Simulation summary

Ba2CaO2I2 (I4/mmm) by r²SCAN => calculated minimum direct energy gap 3.71 eV
tantalum pentoxide (Fm3̄m) by HSE06 => calculated minimum direct energy gap 4.76 eV, mass density 6.54 g/cm^3, signed distance to the hull of all other phases (positive above) 22 meV per atom; vs experiment: Ta2O5 (Amm2): band gap = 4.0 eV (powder, diffuse reflectance); Ta2O5 (phase not stated): density = 8.2 g/cm³ (printed as specific gravity)
CaB2O4 (P21) by HSE06 => calculated minimum direct energy gap 8.39 eV, mass density 3.33 g/cm^3, signed distance to the hull of all other phases (positive above) 47 meV per atom; vs experiment: CaB2O4 (calciborite, Pccn): density = 2.88 g/cm³ (directly measured, natural mineral)
PbV₂O₇ (Pa3̄) by HSE06 => calculated minimum direct energy gap 3.34 eV
Cu₃Sc₂GaO₆ (P6₃/mcm) by HSE06 => calculated minimum direct energy gap 3.47 eV
CBTS (Ama2) by HSE06 => calculated minimum direct energy gap 2.11 eV, calculated Eg^SOC 2.08 eV, mass density 4.48 g/cm^3, signed distance to the hull of all other phases (positive above) -42 meV per atom; vs experiment: BaCu2SnS4 (phase not stated): band gap = 2.0 eV (approximate experimental value); BaCu2SnS4 (trigonal, P31): band gap = 1.96 eV, density = 4.582 g/cm³ (X-ray density from lattice parameters)
LaAuO (P4/nmm) by HSE06 => calculated minimum direct energy gap 0.89 eV
NaLiBe₃O₄ (P1̄) by HSE06 => calculated minimum direct energy gap 7.78 eV
GaSe₂ (P1̄) by HSE06 => calculated minimum direct energy gap 1.36 eV, calculated Eg^SOC 1.34 eV
LiTmZrSe₄ (P4₁22) by HSE06 (remark: 4f levels left out) => calculated minimum direct energy gap 1.78 eV
CsKAgNbS₄ (Fdd2) by HSE06 => calculated minimum direct energy gap 3.14 eV
PtBr₂F₂ (P2₁/c) by HSE06 => calculated minimum direct energy gap 2.77 eV, calculated Eg^SOC 2.48 eV
Ca₃CdZnAs₂S₂ (R3̄m) by HSE06 => calculated minimum direct energy gap 1.52 eV, calculated Eg^SOC 1.42 eV
Mg₉Te₂Se₅S₂ (Pmn2₁) by r²SCAN => calculated minimum direct energy gap 2.07 eV, calculated Eg^SOC 1.97 eV
SrCu₂GeS₄ (I4̄2m) by HSE06+D3 => calculated minimum direct energy gap 1.75 eV, calculated Eg^SOC 1.75 eV, mass density 4.44 g/cm^3, signed distance to the hull of all other phases (positive above) 26 meV per atom; vs experiment: SrCu2GeS4 (trigonal): band gap = 2.8 eV, density = 4 g/cm³ (directly measured density)
NaBiSe₂ (R3̄m) by HSE06 => calculated minimum direct energy gap 1.83 eV
In2S3 (Cmc21) by HSE06 => calculated minimum direct energy gap 2.33 eV; vs experiment: In2S3 (β, I41/amd): smallest direct gap = 2.03 eV (300 K, optical)
CdIn₂O₂Br₄ (P2₁/c) by HSE06 => calculated minimum direct energy gap 3.58 eV, calculated Eg^SOC 3.51 eV
NaSr₂InAs₂Te (C2/m) by HSE06 => calculated minimum direct energy gap 1.05 eV, calculated Eg^SOC 0.93 eV
tin(IV) pyrophosphate (P2₁2₁2₁) by HSE06 => calculated minimum direct energy gap 5.67 eV, calculated Eg^SOC 5.67 eV
KCuPtS3 (P63/mcm) by HSE06 => calculated minimum direct energy gap 2.03 eV, calculated Eg^SOC 1.60 eV
Li₂BiTaO₆ (R3) by HSE06 => calculated minimum direct energy gap 3.00 eV, calculated Eg^SOC 2.97 eV
Ga₂MoO₆ (P4₂/mnm) by HSE06 => calculated minimum direct energy gap 2.00 eV
Pt₂BrCl₃ (Cmc2₁) by HSE06 => calculated minimum direct energy gap 2.52 eV, mass density 5.03 g/cm^3
K2PtC2 (P-3m1) by HSE06 => calculated minimum direct energy gap 1.66 eV, calculated Eg^SOC 1.32 eV
MgAlSiN₃ (Cc) by HSE06 => calculated minimum direct energy gap 5.80 eV
La₃CmW₆O₂₄ (P1) by HSE06 => calculated minimum direct energy gap 5.24 eV
KLiSbH (P4/nmm) by HSE06 => calculated minimum direct energy gap 1.54 eV, calculated Eg^SOC 1.31 eV
alpha-gallium phosphate (P3₁21) by HSEsol => calculated minimum direct energy gap 6.86 eV, mass density 3.55 g/cm^3, signed distance to the hull of all other phases (positive above) -64 meV per atom; vs experiment: band gap = 7.1 eV, density = 3570 kg/m³, or 3.57 g/cm³
CaBi₂O₆ (P321) by HSE06 => calculated minimum direct energy gap 1.99 eV
cadmium diarsenide (I4₁22) by HSE06 => calculated minimum direct energy gap 1.50 eV, calculated Eg^SOC 0.92 eV; vs experiment: band gap = 1.0 eV (tetragonal)
Y₂Be₂O₅ (P1̄) by PBE0 => calculated minimum direct energy gap 6.62 eV, calculated Eg^SOC 6.43 eV, mass density 4.09 g/cm^3, signed distance to the hull of all other phases (positive above) 97 meV per atom